1. GeSbTe3 (R-3): HSE12s calculated bandgap 0.2 eV
2. hexagonal Ru$_{2}$Si (No. 189): rMS-RPBEl density of electronic states g(E) within roughly 0.2 eV on either side of the Fermi level 0.650 states/eV per atom
3. trigonal SrLi$_{2}$Se$_{2}$ (No. 164): GGA-PBEsol CBM effective mass 0.62 m0
4. MnNi2O6 (P-31m): r²SCAN+rVV10 largest normal-mode wavenumber at the simulation cell's Brillouin-zone center 651.6 1/cm, highest spin magnetic moment among all atomic sites 2.622 Bohr magnetons
5. monoclinic ordered Ga$_{0.5}$Al$_{0.5}$As (No. 11), in the GaAlP$_{2}$ lattice: r²SCAN avg. NN distance r$_{NN}$ 2.373 Å, mean bond length between the As site and its 4 nearest neighbours 2.374 Å
6. Sb4S2Te3Se (Pm): r²SCAN+D3(BJ) density 5.803 g/cm^3, avg. NN distance r$_{NN}$ 2.843 Å, cell length a 7.136 Å, b-axis length 4.110 Å, lattice parameter c 10.16 Å, β (conventional cell) 103.4 degrees
7. hexagonal ZnBaSi (No. 194): GGA-PBEsol density of electronic states g(E) within roughly 0.2 eV on either side of the Fermi level 0.341 states/eV per atom
8. cubic VAlO$_{4}$ (No. 216), -2% (001) biaxial strain: r²SCAN lowest optical phonon frequency at Γ (imaginary shown as negative) -73.52 1/cm
9. AgAl2Se3I (Cm): r²SCAN formation energy from the elements -0.8 eV atom⁻¹
10. Rh2Ni3 (Immm), -1% biaxial strain in the (100) plane: optB88-vdW density of electronic states g(E) within roughly 0.2 eV on either side of the Fermi level 1.978 states/eV per atom, spin polarization around the Fermi energy -2.64 %, highest spin magnetic moment among all atomic sites 0.373 Bohr magnetons
11. rhombohedral ZnS (No. 160), +1.5% (0001) biaxial strain: Stillinger-Weber (force field) average volume per atom 20 Å^3/atom; vs measured: unstrained ZnS (8-layer polytype, P63mc): volume = 19.71 Å³/atom (diffraction)
12. GdGaAl3 (Fmm2): r²SCAN density of electronic states g(E) within roughly 0.4 eV on either side of the Fermi level 0.454 states/eV per atom, spin polarization around the Fermi energy -0.49 %, largest normal-mode wavenumber at the simulation cell's Brillouin-zone center 387.4 1/cm, highest spin magnetic moment among all atomic sites 7.196 Bohr magnetons
13. tetragonal K$_{4}$RbCsTe$_{2}$H$_{2}$ (No. 139): PET-MAD-S 1.6 (machine-learned potential) average volume per atom 33 Å^3/atom
14. monoclinic Pt$_{3}$GeSi$_{2}$ (No. 8): r²SCAN formation energy from the elements -0.4 eV atom⁻¹
15. monoclinic Zn$_{2}$PbCs$_{2}$Se$_{3}$S (No. 8): PET-OMat-S (machine-learned potential) bulk elastic modulus 22 GPa
16. monoclinic CdAg$_{2}$GeTe$_{2}$Se$_{2}$ (No. 5): r²SCAN average volume per atom 29 Å^3/atom